Q: What does DFT-r2SCAN give for Zn5MgSSe5 (Pm)?
A: The cell volume per atom is 23 Å3/atom.

Task: estimate the DFT (LDA) result for CuInTe2 (R3m).
Answer: cell volume per atom 28 Å3/atom
Experimentally, CuInTe2 (I-42d) has a volume of 29.33 Å³/atom (diffraction).

Q: What does DFT-r2SCAN give for Zn3CdCaSe5 (Imm2)?
A: The cell volume per atom is 26 Å3/atom.

Task: estimate the MS-B86bl result for PtPd3Si8 (Pm-3m).
Answer: cell volume per atom 16 Å3/atom

Q: What does DFT-PBEsol give for rhombohedral silver fulminate (AgNCO) (under 12 GPa pressure)?
A: The cell volume per atom is 12 Å3/atom.
In the lab, AgNCO (R-3) at ambient pressure shows a volume of 16.27 Å³/atom (diffraction).

Q: What does DFT (LDA) give for AuI (C2/m)?
A: The cell volume per atom is 32 Å3/atom.
When AuI (P42/ncm) is measured, the volume is 32.48 Å³/atom (diffraction).

Q: What does DFT-HSE06 give for GaInLi2O4 (I-4) (under 12 GPa pressure)?
A: The cell volume per atom is 11 Å3/atom.

Task: estimate the DFT-HSE06 result for PdNiCo4Y6 (I4/mmm).
Answer: cell volume per atom 21 Å3/atom

Q: What does DFT-PBEsol give for CdAg2SiSe2Te2 (Fmm2)?
A: The cell volume per atom is 28 Å3/atom.

Task: estimate the DFT-HSE06 result for TiHfSb (P4/nmm).
Answer: cell volume per atom 20 Å3/atom

Q: What does DFT-r2SCAN give for Cu4Ni (I4/m) (under biaxial strain of -2.4% in the (001) plane)?
A: The cell volume per atom is 11 Å3/atom.

Q: What does DFT-r2SCAN give for SnZr3O8 (P-43m)?
A: The cell volume per atom is 11 Å3/atom.